Computed values

## Mn$_2$SbTi (Fm$\bar{3}$m), (110) facet, thickness t = 8.5 Å
r²SCAN results
remark: doubtful
magnetic moment: 1.4 μB/atom

## HfS$_6$TiZr (P3m1), nitrogen replacing sulfur (site 1 of 6), 1 in every 24 substituted
rVV10 results
remark: doubtful
substitution energy: 1.5 eV

## MoSe$_4$Sn (Cm), 2D sheet, 1L nanosheet
rVV10 results
density of states within about 0.2 eV of the Fermi level: 0.411 states/eV per atom

## Al$_6$MoNb (C2/m), (010) facet, thickness t = 7.7 Å
r²SCAN results
work function: 4.5 eV

## Ag$_3$Sn (P6$_3$/mmc), neutral interstitial nitrogen, calculated in a cell of 24 atoms
MGGAC results
density of states within about 0.4 eV of the Fermi level: 0.278 states/eV per atom

## As$_7$Ga$_8$P (Fmm2), germanium replacing arsenic (site 1 of 3), 1 in every 21 substituted
r²SCAN results
lattice constant a: 7.980 Å
lattice constant b: 15.92 Å
lattice constant c: 11.29 Å
mean distance from the doped site to its 4 nearest neighbours: 2.413 Å
change in volume per atom: 0.037 %

## Fe$_5$Gd (P6/mmm), neutral iron vacancy (8-fold site), 36-atom simulation cell, Fe-rich chemical potentials
HSE06 results
remark: doubtful: it includes the strain energy of another functional's geometry
formation energy: 1.4 eV

## Ba$_3$O$_9$W$_2$ (R$\bar{3}$c)
LDA results
remark: doubtful: it includes the strain energy of another functional's geometry
formation energy: -3.0 eV/atom

## CoNi$_2$PdPt$_2$ (I$\bar{4}$m2)
PET-OMat-S (machine-learned potential) results
shear modulus (Hill average): 75.93 GPa
Young's modulus (Hill average): 201.5 GPa
highest zone-centre vibration of the computed cell: 239.2 cm⁻¹
Poisson's ratio (Hill average): 0.327
longitudinal speed of sound in a polycrystal: 4.589 km/s
transverse speed of sound in a polycrystal: 2.328 km/s

## Mo$_6$Ta$_2$Ti (P$\bar{3}$1m), (10$\bar{1}$0) facet, thickness t = 13.3 Å
BEEF-vdW results
remark: doubtful: it includes the strain energy of another functional's geometry
surface energy: 2.8 J/m2

## Al$_2$GaInS$_2$SeTe (Pm)
PBEsol results
bulk modulus: 28 GPa

## F$_5$KORb$_2$V (I4mm)
PBEsol results
lattice constant a: 6.242 Å
lattice constant c: 8.762 Å

## Ge$_2$Sn (Pmm2), bismuth replacing tin (site 2 of 4), 1 in every 8 substituted
optB88-vdW results
remark: doubtful: it includes the strain energy of another functional's geometry
substitution energy: 0.6 eV

## AgCu$_2$Ni (R3m), (11$\bar{2}$0) facet, thickness t = 5.3 Å
HISS results
remark: doubtful: it includes the strain energy of another functional's geometry
surface energy: 1.0 J/m2

## Au$_5$Ta (C2/m), (100) facet, thickness t = 11.9 Å
HSE06 results
density of states within about 0.2 eV of the Fermi level: 0.300 states/eV per atom

## Ti3Nb3Ge2Si (P-62m), (10-10) surface, 17.7 Å film
PET-OMAD-S (machine-learned potential) results
surface energy: 2.3 J/m2

## A15 AuV$_3$, iron replacing vanadium, 1 in every 24 substituted
PBEsol results
remark: doubtful
net spin moment of the cell: 1.321 μB

## ScTi2Co3 (P4/mmm)
LDA results
density of states within about 0.4 eV of the Fermi level: 1.104 states/eV per atom
largest spin moment on one atom: 0.004 μB

## KPbP (P63mc), neutral K-on-Pb antisite, 24-atom cell
r2SCAN+rVV10 results
net spin moment of the cell: 1 μB
largest spin moment on one atom: 0.264 μB

## S$_5$Se$_3$Sn$_3$W (Cm), bismuth replacing sulfur (site 1 of 3), 1 in every 10 substituted
v2-sregTM results
density of states within about 0.4 eV of the Fermi level: 0.238 states/eV per atom

## zinc-blende ZnSe (F-43m)
DSH results
calculated widest gap near the Fermi level: 2.950 eV
calculated gap between filled and empty levels: 2.950 eV
experiment: band gap = 2.82 eV

## SrAu2SiTe3Se (P1)
PBEsol results
volume: 29 Å³/atom

## AgCl$_2$CoCs$_2$I$_4$ (C2/m)
LDA results
remark: doubtful: it includes the strain energy of another functional's geometry
energy of mixing from Cs2AgCoCl6 and Cs2AgCoI6 in the P-3m1 structure: 3.451 meV/atom

## GeZr$_2$ (I4/mmm)
PBEsol results
remark: without LO-TO splitting
highest zone-center phonon: 254 cm-1